Calculated properties

When trigonal MgYAlSn2 in P3m1, #156 is calculated with PET-OMat-S (machine-learned potential), the ΔHf is -0.32 eV atom⁻¹.
When RuGa3 in P42/mnm is calculated with PET-OMAD-S (machine-learned potential), the V/N is 17.3 Å³ per atom. In experiments on it, the volume is 17.56 Å³/atom (diffraction).